DFT results

1. epsilon-Ti2N in P42/mnm, +1.5% uniaxial strain along [100]: PBEsol calculated bandgap 0.00 eV
2. Ba₄BiSb in I4mm, -1% biaxial strain in the (001) plane: AM05 calculated bandgap 0.00 eV
3. LiCAF (LiCAF), +1.5% biaxial strain in the (0001) plane, other dimensions held: HSE06@PBE calculated bandgap 9.97 eV [expt.: unstrained LiCaAlF6 (P-31c): band gap 12.65 eV (single crystal, synchrotron VUV reflection and luminescence excitation spectra)]
4. AuAg₃In in R3m, -3% biaxial strain in the (0001) plane: LDA calculated bandgap 0.00 eV
5. rubidium fluoride (RbF) in Fm3̄m, +2% uniaxial strain along [110], other dimensions held: HSE06 calculated bandgap 7.94 eV [expt.: unstrained RbF (Fm-3m): optical gap 9.5 eV (lowest absorption peak)]
6. gold dioxide (AuO₂) in Fd3̄m: r²SCAN+D3(BJ) calculated bandgap 0.00 eV
7. BiSbTe₃ in R3m: GLLB-SC calculated bandgap 0.34 eV
8. CdZn₃S₄ in P3m1: HSE06 calculated bandgap 2.84 eV [expt.: Cd0.25Zn0.75S (alloy, P63mc): band gap 3.2 eV (film, optical absorption)]
9. Cs₅Cl₄I in P4/mmm: GW (G₀W₀@PBE) calculated bandgap 6.32 eV
10. Al₂SeS in P3m1, on the lattice of Ga2SeS: PBE+D3(BJ) calculated bandgap 1.08 eV
11. HfZrSnGeO8 in I-4, on the lattice of HfZrTiGeO8: PBEsol calculated bandgap 3.72 eV
12. Hg4SeTe3 in P-43m, -3.6% uniaxial strain along [111], other dimensions held: PBE+D3 (remark: doubtful: the gap is so narrow that the bands may be crossed or inverted) calculated bandgap 0.07 eV
13. InBN₂ in P3m1: HSEsol calculated bandgap 1.89 eV
14. lanthanum scandate (LaScO₃) in P3̄m1: PBEsol calculated bandgap 2.97 eV [expt.: LaScO3 (Pnma): band gap 6.0 eV (onset of optical conductivity)]
15. NiAs-type CrTe in P63/mmc, +2% uniaxial strain along [11-20]: SCAN calculated bandgap 0.00 eV [expt.: unstrained CrTe (B8_1 (NiAs type), P63/mmc): band gap 0 eV (metallic, no gap)]
16. GaAlAsSb in Pmm2, on the lattice of GaAlPSb: PBEsol calculated bandgap 0.20 eV
17. Y₂TaNbO₈ in C2: HSE06@PBE calculated bandgap 5.65 eV
18. Sr2HfRuO6 in I4/m: PBEsol calculated bandgap 0.00 eV
19. calcium titanate (CaTiO₃) in P4mm: GW (G₀W₀@LDA) calculated bandgap 4.09 eV [expt.: CaTiO3 (Pnma): band gap 3.4 eV]
20. Cd₄SSeTe₂ in Pm, -1.5% biaxial strain in the (001) plane: B3PW91 calculated bandgap 1.22 eV
21. Ga₃AlN₃Sb in P3m1: HSE06 calculated bandgap 0.00 eV
22. Cs₂Sn₂Cl₃Br₃ in P4̄m2, +3.6% uniaxial strain along [100]: HSE06@PBE calculated bandgap 1.37 eV [expt.: unstrained CsSnCl1.5Br1.5 (alloy, Pm-3m): band gap 2.26 eV (diffuse reflectance)]
23. strontium carbide-II in C2/c, -2% uniaxial strain along [001]: PBE0@PBE calculated bandgap 4.24 eV
24. W₃MoO₁₂ in P4/mmm, at 3 GPa: PBE calculated bandgap 0.30 eV
25. TiNbRu₄Al₂ in R3̄m, +1% biaxial strain in the (0001) plane: r2SCAN calculated bandgap 0.00 eV
26. antimony trisulfide (Sb₂S₃) in C2/m, -3% uniaxial strain along [100]: PBE0@PBE calculated bandgap 1.92 eV [expt.: unstrained Sb2S3 (stibnite, Pnma): band gap 1.72 eV]
27. rutile hafnium oxide: LDA calculated bandgap 3.95 eV [expt.: HfO2 (amorphous): band gap 5.7 eV (electron energy loss spectroscopy)]
28. BN in P-6m2, -0.8% biaxial strain in the (0001) plane: GFN1-xTB (tight binding) calculated bandgap 4.03 eV [expt.: unstrained BN (P-6m2): optical gap 6.04 eV (deep-UV cryogenic micro-photoluminescence of the exciton)]
29. HfPtSe4 in P2/m, +1.2% biaxial strain in the (100) plane: rev-vdW-DF2 (remark: doubtful: the gap is so narrow that the bands may be crossed or inverted) calculated bandgap 0.05 eV
30. Pb₂SSe in P4/nmm, +1.5% biaxial strain in the (001) plane, other dimensions held: HSE06 calculated bandgap 0.95 eV [expt.: unstrained PbS0.5Se0.5 (alloy, Fm-3m): band gap 0.33 eV (300 K)]
31. SrTiO3 in R3m: PBEsol calculated bandgap 1.90 eV [expt.: SrTiO3 (perovskite, Pm-3m): band gap 3.25 eV (ellipsometry)]
32. cubic perovskite potassium zinc fluoride, -2.4% uniaxial strain along [001]: HSE06 (remark: doubtful: the step to a band edge, which was taken from another method's bands, may not hold here) calculated bandgap 5.97 eV